First-principles data

PET-OMAD-S (machine-learned potential) predicts that SnSiSe (space group P4/nmm) has a mean atomic volume of 21.7 A^3/atom.
LDA gives HgI (space group Pm-3m) (at 0.5 GPa) a mean atomic volume of 26.7 A^3/atom. In experiments on HgI (I4/mmm) at ambient pressure, the volume is 35.39 Å³/atom (diffraction).